crystal  space group  case  functional  result  experiment
W3NiB3  Cmcm, #63  -  r²SCAN+rVV10  decomposition energy ΔEd (compound minus competing phases) -8 meV atom⁻¹  -
r-BS  -  -  r²SCAN+rVV10, averaged at 300 K  average hole effective mass 0.60 m_0  hole mass 0.93 m_e (in the basal plane, 295 K, micro-ARPES)
PbThTe  I4/mmm, #139  -  DFT-PBEsol  intrinsic resistivity at 300 K 12.9 μΩ cm  -
LiFeO2  Fd-3m, #227  -  DFT-HSE06  mean atomic volume 9.1 Å^3/atom  -
Nb3Se4  P63/m, #176  -  DFT-r2SCAN  D_calc 6.41 g/cm3; decomposition energy ΔEd (compound minus competing phases) -48 meV atom⁻¹; cohesive energy (E_coh) 5.23 eV atom⁻¹; total DOS at the Fermi energy 0.46 per eV per atom  -
TbAl4  Imma, #74  -  DFT-r2SCAN  mean atomic volume 18.8 Å^3/atom  -
ZnI2  I-42d, #122  start: r²SCAN  GW (G₀W₀@r²SCAN)  calculated band gap 4.74 eV  ZnI2 (I41/acd): band gap 4.75 eV
TlSmSe2  R-3m, #166  -  r²SCAN+rVV10  mean atomic volume 29.7 Å^3/atom  -